{"formula": "W2Se3Te", "case": "sheet, +3.2% biaxial strain in its plane", "xc": "WC", "remark": "doubtful", "harmonic mean of the directional hole effective masses [m_e]": 2.116}
{"formula": "Mg4HfSnO8", "sg": "C2/m", "xc": "DFT-r2SCAN", "remark": "doubtful", "harmonic mean of the directional hole effective masses [m_e]": 2.162}
{"formula": "Sr2ZrSnO6 (strontium zirconium tin oxide)", "sg": "Amm2", "xc": "DFT-PBEsol", "remark": "doubtful", "harmonic mean of the directional hole effective masses [m_e]": 1.354}
{"formula": "Tl2BiAsSnS6", "sg": "P3", "case": "on the lattice of K2BiAsSnS6", "xc": "DFT (LDA)", "harmonic mean of the directional hole effective masses [m_e]": 0.891}
{"formula": "Na4GeO4", "sg": "P-1", "xc": "DFT-PBE", "remark": "doubtful", "harmonic mean of the directional hole effective masses [m_e]": 6.155}
{"formula": "NaBr (sodium bromide)", "sg": "Fm-3m", "case": "on the lattice of NaCl", "xc": "PBEsol+SOC", "harmonic mean of the directional hole effective masses [m_e]": 0.767}
{"formula": "GaSe", "case": "sheet", "xc": "DFT-PBE", "harmonic mean of the directional hole effective masses [m_e]": 3.162}
{"formula": "ZrSiC2", "sg": "P3m1", "xc": "DFT-PBE", "harmonic mean of the directional hole effective masses [m_e]": 0.248}
{"formula": "In3Ga4P7 (indium gallium phosphide)", "sg": "R3m", "xc": "DFT-PBEsol", "harmonic mean of the directional hole effective masses [m_e]": 0.206}
{"formula": "SnWO5 (tin tungsten oxide)", "sg": "C2", "xc": "DFT-r2SCAN", "harmonic mean of the directional hole effective masses [m_e]": 3.119}
{"formula": "NbVO5 (niobium vanadium oxide)", "sg": "Cm", "case": "+6.75% shear strain between [010] and [100]", "xc": "DFT-PBE", "remark": "doubtful", "harmonic mean of the directional hole effective masses [m_e]": 2.160}
{"formula": "rutile HfO2", "case": "+1% uniaxial strain along [110]", "xc": "DFT-PBEsol", "harmonic mean of the directional hole effective masses [m_e]": 1.998, "energy difference ΔE with respect to the unstrained lattice [meV/atom]": 1.424, "σ_uniaxial (tensile > 0) [GPa]": 3.996}
{"formula": "Sr2HfZrO6 (strontium hafnium zirconium oxide)", "sg": "P4/mmm", "xc": "LAK", "remark": "doubtful", "harmonic mean of the directional hole effective masses [m_e]": 1.297}
{"formula": "La2O2Se", "sg": "P-3m1", "case": "+1% uniaxial strain along [0001]", "xc": "DFT (LDA)", "harmonic mean of the directional hole effective masses [m_e]": 0.929}
{"formula": "ZrSiO4", "sg": "Pmc21", "xc": "DFT-r2SCAN", "remark": "doubtful", "harmonic mean of the directional hole effective masses [m_e]": 3.202}
{"formula": "Ba2CaTi3O9", "sg": "Amm2", "case": "+0.75% biaxial strain in the (001) plane", "xc": "DFT-PBE", "harmonic mean of the directional hole effective masses [m_e]": 1.338, "energy difference ΔE with respect to the unstrained lattice [meV/atom]": 1.309, "mean in-plane stress σ_∥ (positive = tensile) [GPa]": 2.257}
{"formula": "La4Y2O9", "sg": "C2/m", "case": "at 15 GPa", "xc": "DFT-PBE", "remark": "doubtful", "harmonic mean of the directional hole effective masses [m_e]": 1.610}
{"formula": "In8TeSSe6", "sg": "Cm", "case": "+1.6% biaxial strain in the (100) plane, other dimensions held", "xc": "DFT-r2SCAN", "harmonic mean of the directional hole effective masses [m_e]": 0.209}
{"formula": "MoCrO6 (molybdenum chromium oxide)", "sg": "Amm2", "case": "+0.75% biaxial strain in the (001) plane", "xc": "DFT-r2SCAN", "harmonic mean of the directional hole effective masses [m_e]": 1.535, "energy difference ΔE with respect to the unstrained lattice [meV/atom]": 0.746, "mean in-plane stress σ_∥ (positive = tensile) [GPa]": 1.297}
{"formula": "In2GaAlO6", "sg": "R3", "case": "-1% uniaxial strain along [0001]", "xc": "mBJ", "harmonic mean of the directional hole effective masses [m_e]": 2.157}
{"formula": "Al3P2N", "sg": "Cmc21", "xc": "DFT-PBEsol", "harmonic mean of the directional hole effective masses [m_e]": 0.574, "Voigt–Reuss–Hill shear modulus [GPa]": 56.46, "modulus of elasticity (Hill average) [GPa]": 145.4, "Hill-averaged Poisson ratio": 0.288, "H_V (empirical estimate) [GPa]": 8.525}
{"formula": "orthorhombic GeS", "case": "+3% biaxial strain in the (100) plane, other dimensions held", "experiment": "unstrained GeS (orthorhombic layered, Pnma): hole mass 2.44 m_e (along c, 77 K, ARPES)", "xc": "rev-vdW-DF2", "remark": "doubtful", "harmonic mean of the directional hole effective masses [m_e]": 0.561}
{"formula": "CdInS2Cl", "sg": "P2/m", "xc": "DFT-PBE", "harmonic mean of the directional hole effective masses [m_e]": 0.928}
{"formula": "Ga2AlBAs4", "sg": "Pm", "xc": "revPBE+D3(BJ)", "harmonic mean of the directional hole effective masses [m_e]": 0.122}
{"formula": "Cd2Zn2S3Se", "sg": "R3m", "case": "-1.5% uniaxial strain along [0001]", "xc": "DFT-PBEsol", "harmonic mean of the directional hole effective masses [m_e]": 0.321, "energy difference ΔE with respect to the unstrained lattice [meV/atom]": 1.582, "σ_uniaxial (tensile > 0) [GPa]": -1.381}
{"formula": "CdScInO4 (cadmium scandium indium oxide)", "sg": "R3m", "case": "+3% uniaxial strain along [0001]", "xc": "DFT-PBE", "harmonic mean of the directional hole effective masses [m_e]": 2.238, "energy difference ΔE with respect to the unstrained lattice [meV/atom]": 6.774, "σ_uniaxial (tensile > 0) [GPa]": 5.155}
{"formula": "BiAl3O6 (bismuth aluminum oxide)", "sg": "R3", "xc": "DFT-PBE", "harmonic mean of the directional hole effective masses [m_e]": 1.908, "Voigt–Reuss–Hill shear modulus [GPa]": 86.56, "modulus of elasticity (Hill average) [GPa]": 222.4, "C11 [GPa]": 333.2, "C12 [GPa]": 138.2}
{"formula": "Al6Te2Se3S", "sg": "Cm", "xc": "r²SCAN+rVV10", "harmonic mean of the directional hole effective masses [m_e]": 0.507}
{"formula": "Al2Sc5N7", "sg": "I-4m2", "xc": "PW91", "harmonic mean of the directional hole effective masses [m_e]": 5.774}
{"formula": "Sb5Al3P4As4", "sg": "P1", "xc": "DFT-r2SCAN", "remark": "doubtful: it relaxed to a cell whose proportions differ from the given one's by over 8%", "harmonic mean of the directional hole effective masses [m_e]": 0.501}
{"formula": "Ba3ZrTi2O9", "sg": "Pmm2", "case": "at 16 GPa", "xc": "GLLB-SC", "remark": "doubtful", "harmonic mean of the directional hole effective masses [m_e]": 1.565}
{"formula": "La2ScAlO6", "sg": "P4/mmm", "xc": "DFT-PBE", "harmonic mean of the directional hole effective masses [m_e]": 0.762}